First-principles data

* trigonal BIn₃N₃P (space group P3m1, No. 156), -2% biaxial strain parallel to (11-20): r2SCAN+SOC cell volume per atom 14.5 Å^3/atom
* V5Ag (space group Cmmm): HSE cell volume per atom 13.7 Å^3/atom
* rhombohedral Al₅As₃N₂ (space group R3m, No. 160): PET-OMat-S (machine-learned potential) cell volume per atom 17.8 Å^3/atom
* orthorhombic Ba₂Ge₅Pd₂Si (space group Amm2, No. 38): BLYP cell volume per atom 23.7 Å^3/atom
* trigonal GeTe (space group P3m1, No. 156): rVV10 cell volume per atom 32.2 Å^3/atom [observed: GeTe (Fm-3m): volume = 27.27 Å³/atom (diffraction)]
* Ba4PtPd (space group C2/m): r²SCAN cell volume per atom 46.4 Å^3/atom
* GeSe2 (space group Fdd2): r²SCAN cell volume per atom 30.5 Å^3/atom
* orthorhombic Al₂Fe (space group Fddd, No. 70): r²SCAN cell volume per atom 12.5 Å^3/atom
* hexagonal Hf₃Si₅ (space group P-62m, No. 189): vdW-DF-C09 cell volume per atom 16.3 Å^3/atom
* BaMgPd2 (space group R-3m): SOGGA cell volume per atom 24.0 Å^3/atom
* rhombohedral AlBi₂O₆Sc (space group R3, No. 146): TM cell volume per atom 12.3 Å^3/atom
* rhombohedral CaS₄Sb₂ (space group R-3m, No. 166): PBEsol+D3 cell volume per atom 23.1 Å^3/atom
* trigonal Cd₆SeTe₅ (space group P31m, No. 157): r²SCAN cell volume per atom 34.1 Å^3/atom
* orthorhombic Ca₂Ir₃La₂RuSn₄ (space group Fmm2, No. 42): PET-MAD-S 1.6 (machine-learned potential) cell volume per atom 24.1 Å^3/atom
* Ac2O3 (space group P-3m1): PBEsol+SOC cell volume per atom 17.8 Å^3/atom [observed: volume = 18.16 Å³/atom (diffraction)]
* trigonal CrHfN₃W (space group P3m1, No. 156): optB88-vdW cell volume per atom 10.2 Å^3/atom
* monoclinic CoNi₂P₆Si₃ (space group C2, No. 5): MACE-MPA-0 (machine-learned potential) cell volume per atom 16.6 Å^3/atom
* orthorhombic Mo₆NbV (space group Amm2, No. 38): GGA-PBEsol cell volume per atom 15.3 Å^3/atom
* tetragonal Au₂PdSn (space group I-4m2, No. 119): TM cell volume per atom 17.4 Å^3/atom
* chalcopyrite MgSiAs2 (space group I-42d): PET-OMAD-S+D3(BJ) (machine-learned potential) cell volume per atom 22.6 Å^3/atom
* tetragonal MoPt₃ (space group I4/mmm, No. 139): MACE-MPA-0 (machine-learned potential) cell volume per atom 15.4 Å^3/atom
* rhombohedral C₅HfNb₂Si₂ (space group R3m, No. 160): r²SCAN cell volume per atom 13.0 Å^3/atom
* monoclinic Cl₂NbS₂ (space group C2/m, No. 12): HSE06+D3(BJ) cell volume per atom 20.4 Å^3/atom [observed: volume = 21.75 Å³/atom (diffraction)]
* rhombohedral GaIn₄P₂Sb₃ (space group R3m, No. 160), +1% biaxial strain parallel to (0001): GGA-PBEsol cell volume per atom 30.0 Å^3/atom